formula & symmetry & system & functional & volume [Å³ per atom] & experiment \\
\hline
Pd2 Pt7 & No. 162 & - & PET-OMat-S (machine-learned potential) & 15.5 & - \\
Hf1 S8 W2 & No. 164 & - & rev-vdW-DF2 & 25.1 & - \\
C6 Cl2 N2 S4 & No. 14 & ε$_{biax}$ = +2.4% in the (001) plane & rVV10 & 17.1 & unstrained C6 Cl2 N2 S4 (P21/c): volume 16.90 Å³/atom (293 K, diffraction) \\
Mg2Cd3S3Se2 & Imm2 & -1% uniaxial strain along [001] & DFT (r2SCAN) & 25.5 & - \\